Simulation summary

HSE03 run on tellurium trioxide (space group R-3c, rhombohedral) finished: theoretical band gap = 2.7 eV [measured: band gap 3.25 eV (VF3-type rhombohedral (phase I, beta-TeO3), powder)]
HSE06 run on Ag1 Al1 Ba1 (space group P4/nmm, tetragonal), on the lattice of BaAgSn finished: theoretical band gap = 0.0 eV
HSE12s run on As1 Bi1 Mg2 Sb2 Sr4 (space group Pm, monoclinic) finished: theoretical band gap = 1.0 eV
GW (G0W0 from PBEsol) run on Cd1 Cl6 Rh1 Tl1 (space group P312, trigonal), +1% biaxial strain in the (10-10) plane, other dimensions held finished: theoretical band gap = 3.2 eV
HSE12 run on Co1 Nb1 Ru1 Si2 (space group I-4m2, tetragonal), on the lattice of NbCoNiSi2 finished: theoretical band gap = 0.0 eV
evGW@r2SCAN run on Au1 K1 Se2 Zn1 (space group Cmme, orthorhombic) finished: theoretical band gap = 2.7 eV
PBEsol run on Mg1 Rh1 Zn1 (space group Amm2, orthorhombic), +2% biaxial strain in the (100) plane finished: theoretical band gap = 0.0 eV
HSE06 run on Cs1 F7 Lu1 Y1 (space group Amm2, orthorhombic) finished: theoretical band gap = 8.9 eV
r2SCAN+SOC run on As3 Ga5 In1 P3 (space group P3m1, trigonal) finished: theoretical band gap = 0.6 eV
mBEEF run on Ag2 Mg1 S4 Sn1 (space group P-42m, tetragonal) finished: theoretical band gap = 1.1 eV
PBEsol run on Al2 Mg1 Pd1 Pt2 Zr3 (space group Amm2, orthorhombic) finished: theoretical band gap = 0.0 eV
rVV10 run on Hf1 S6 Sn2 (space group R-3, rhombohedral), at 2 GPa finished: theoretical band gap = 0.2 eV
HSE06 run on Ge2 Pt2 S1 Te1 (space group P21, monoclinic), at 20 GPa finished: theoretical band gap = 1.0 eV
r2SCAN run on Bi1 F1 K2 O3 (space group I4mm, tetragonal) finished: theoretical band gap = 0.2 eV
HSE06 run on Cd1 Cu2 Mg2 (space group I4/mmm, tetragonal) finished: theoretical band gap = 0.0 eV
rVV10 run on Mo1 Se2 Te2 Zr1 (space group P3m1, trigonal) finished: theoretical band gap = 0.0 eV